optB88-vdW run on rock-salt HfN, +1.2% (001) biaxial strain finished: DOS within ~0.2 eV of E_F = 0.306 states/eV per atom, mean Fermi velocity ⟨v_F⟩ = 10.84 10⁵ m/s, elastic strain energy = 6.658 meV per atom, average in-plane normal stress (+ tensile, − compressive) = 7.436 GPa
GGA-PBE run on PbCdTe2 (P3m1), under 1.5 GPa finished: m_e* = 0.29 m₀
LDA run on B2 CoAl (Pm-3m) finished: DOS within ~0.2 eV of E_F = 0.382 states/eV per atom, mean Fermi velocity ⟨v_F⟩ = 3.069 10⁵ m/s, Hill-averaged shear modulus G_H = 125.8 GPa, isotropic Young's modulus in the Voigt–Reuss–Hill (VRH) scheme = 314.7 GPa, C11 = 326.6 GPa, C12 = 152.5 GPa; vs measured: Young's modulus 294 GPa (B2)
GFN1-xTB (tight binding) run on Ge3Si13 (Pm), +1.5% equibiaxial strain in (001), other strain components zero finished: m_e* = 0.34 m₀
HSE run on SnPt2Te6, sheet finished: calculated lowest direct band-gap energy E_dir = 1.192 eV
GGA-PBEsol run on LuYOsCu (F-43m) finished: mass density = 11.46 g/cm^3, average nearest-neighbor distance = 2.899 Å, length of lattice vector a = 6.694 Å, Cu-site bond length averaged over the 8 nearest neighbours = 2.899 Å
GGA-PBEsol run on WCo3PtPd3 (P-4m2) finished: cell volume per atom = 13.1 Å³ per atom
PET-OMat-S (machine-learned potential) run on Co4Pd3Ni (Amm2), -2% (001) biaxial strain finished: elastic strain energy = 9.515 meV per atom, average in-plane normal stress (+ tensile, − compressive) = -5.987 GPa
PW91 run on SrMnPbBi (I4/mmm) (remark: not the ground state) finished: magnetization M = 0.97 μ_B/atom
WC run on Zr2Fe3Ge (P6_3/mmc), under uniaxial strain of +3% in the [0001] direction finished: magnetization M = 0.69 μ_B/atom
PBE+D3(BJ) run on BiSb (F-43m) finished: E_f = 0.36 eV/atom
PBE+D3(BJ) run on 1T-SnS2, -0.8% (0001) biaxial strain finished: lattice strain perpendicular to the (0001) planes = 0.691 %
GGA-PBE run on Ga2NP (R3m), -2.4% uniaxial strain along [0001] finished: DOS within ~0.2 eV of E_F = 0.058 states/eV per atom
GGA-PBE run on HfSi4C3Ge2 (P3m1) (remark: doubtful: it includes the strain energy of another functional's geometry) finished: E_f = 0.01 eV/atom
GGA-PBEsol run on ScInAlN3 (P3m1) finished: bulk modulus B_0 = 213 GPa
GGA-PBEsol run on CO2 (C2), -4.5% biaxial strain in the (001) plane finished: elastic strain energy = 36.11 meV per atom, average in-plane normal stress (+ tensile, − compressive) = -13.91 GPa
MACE-MPA-0 (machine-learned potential) run on SnGe2SiS5 (Cm) finished: E_f = -0.25 eV/atom
LDA run on GaB3N3As (Cm), at 3 GPa finished: calculated energy gap = 0.20 eV
r2SCAN+D3(BJ) run on Ga2TeSe (P-6m2), at 4 GPa (remark: without LO-TO splitting) finished: highest-frequency Γ mode without LO–TO splitting = 318 1/cm
RPBE run on SrMgTi2O6 (Fm-3m) finished: m_e* = 0.61 m₀
HSE run on Y2O3 (R-3c), same cell size and shape as In2O3 finished: calculated energy gap = 6.37 eV; vs measured: unstrained Y2O3 (Ia-3): band gap 5.6 eV (approximate)
PBE+D3(BJ) run on Mo4S3Se3Te2 (Pm) finished: distance from tellurium to the closest atom in its first coordination shell = 2.702 Å, longest Te bond length in the first coordination shell = 2.712 Å
HSE06@PBE run on Sr2SBr2 (Ibam), same cell size and shape as Sr2SI2 finished: calculated lowest direct band-gap energy E_dir = 3.624 eV
rev-vdW-DF2 run on InBNSb (Cm) (remark: doubtful: it includes the strain energy of another functional's geometry) finished: E_f = 0.38 eV/atom
GW (G0W0 from PBE) run on zinc-blende BP, under uniaxial strain of -1.5% in the [111] direction finished: calculated lowest direct band-gap energy E_dir = 4.149 eV; vs measured: BP (F-43m): smallest direct gap 4.25 eV (film, photo- and electroreflectance)
GGA-PBEsol run on Bi4S3Se3, 2D sheet finished: calculated lowest direct band-gap energy E_dir = 1.212 eV
GGA-PBE run on WMoO6, 2D sheet, strained +2% along both in-plane axes finished: average nearest-neighbor distance = 1.824 Å, thickness between the outermost atoms = 6.357 Å, distance from molybdenum to the closest atom in its first coordination shell = 1.674 Å, longest Mo bond length in the first coordination shell = 1.674 Å
r2SCAN+D3(BJ) run on wurtzite CdTe (P63mc) finished: cell volume per atom = 34.7 Å³ per atom; vs measured: CdTe (F-43m): volume 34.01 Å³/atom (diffraction)
GGA-PBE run on RbAu3Se2 (P-3m1) finished: bulk modulus B_0 = 9 GPa
PBE+U run on Cs3Cr5O9 (P31m) finished: E_f = -1.74 eV/atom
GGA-PBEsol run on MgVCrO4 (Imma) finished: length of lattice vector a = 5.807 Å, cell length b = 5.964 Å, unit cell dimension c = 8.290 Å, mass density = 4.424 g/cm^3, average nearest-neighbor distance = 1.960 Å
GFN1-xTB (tight binding) run on In8P7As (Fmm2) finished: cell volume per atom = 26.8 Å³ per atom